1. ThMn2Si2 (space group I4/mmm): r²SCAN atomic volume 18 Å³ per atom; vs expt.: volume = 16.70 Å³/atom (diffraction)
2. tetragonal NiNa2H5 (space group P4/mmm): r²SCAN atomic volume 10 Å³ per atom
3. orthorhombic CoBaO3 (space group Cmcm): r²SCAN+U atomic volume 15 Å³ per atom; vs expt.: CoBaO3 (P-6m2): volume = 13.11 Å³/atom (diffraction)
4. triclinic PuHBr4 (space group P-1): r²SCAN+rVV10 atomic volume 30 Å³ per atom
5. orthorhombic IrRu3O8 (space group Immm): r²SCAN atomic volume 10 Å³ per atom
6. Heusler Co2TiAl (space group Fm-3m): r²SCAN atomic volume 12 Å³ per atom
7. monoclinic Cr5FrSe8 (space group C2/m): r²SCAN atomic volume 23 Å³ per atom
8. tetragonal YBa2TlF8 (space group I-4m2): r²SCAN atomic volume 18 Å³ per atom
9. triclinic CH6Br3MnP (space group P1): r²SCAN+rVV10 atomic volume 16 Å³ per atom
10. orthorhombic Pt2CoS4 (space group Imma): r²SCAN atomic volume 17 Å³ per atom
11. monoclinic HgCuH2F6 (space group P21/c): r²SCAN+U atomic volume 12 Å³ per atom
12. monoclinic MgY5S6 (space group C2/m): r²SCAN atomic volume 21 Å³ per atom
13. tetragonal Co5TiSc2Si2 (space group P4/mbm): r²SCAN atomic volume 13 Å³ per atom
14. cubic GaAuPdZr (space group F-43m): r²SCAN atomic volume 17 Å³ per atom
15. rhombohedral PuTh3Sr4N8 (space group R-3m): r²SCAN atomic volume 18 Å³ per atom
16. tetragonal Zn3Au12Cu (space group P4/mmm): r²SCAN atomic volume 17 Å³ per atom
17. trigonal Au2AgTl3Cl9 (space group P-3m1): r²SCAN+rVV10 atomic volume 25 Å³ per atom
18. trigonal Au4Mg2Ca2Ba3 (space group P-3m1): r²SCAN atomic volume 32 Å³ per atom
19. hexagonal InCuTi4C2 (space group P-6m2): r²SCAN atomic volume 14 Å³ per atom
20. hexagonal Al3PtLa2 (space group P63/mmc): r²SCAN atomic volume 21 Å³ per atom
21. trigonal Cu2Ni2Ca3As4 (space group P-3m1): r²SCAN atomic volume 19 Å³ per atom
22. orthorhombic ordered Ta0.5Nb0.5Ga (space group Pmc21): r²SCAN atomic volume 16 Å³ per atom
23. monoclinic Np2LaTl3Te6 (space group C2/m): r²SCAN+rVV10 atomic volume 36 Å³ per atom
24. tetragonal Al2CuPd6 (space group P42/mnm): r²SCAN atomic volume 14 Å³ per atom